First-principles data

Compound; Symmetry; Case; Method; Result; lab value
CoLi₂OF₂; No. 129; -; PBE+U; "a-axis lattice constant 2.930 Å; lattice parameter c 12.67 Å"; -
wurtzite ZnSe; P63mc; +2% biaxial strain in the (0001) plane; DFT (PBEsol); volume per atom 23.0 Å3/atom; unstrained ZnSe (P63mc): volume = 22.39 Å³/atom (diffraction)
NaCl-type potassium bromide; -; -; AM05; volume per atom 37.1 Å3/atom; volume = 35.69 Å³/atom (diffraction)
Ru5Ni; P-6m2; -; DFT (PBE); DOS near EF (about ±0.2 eV) 1.003 states/eV per atom; -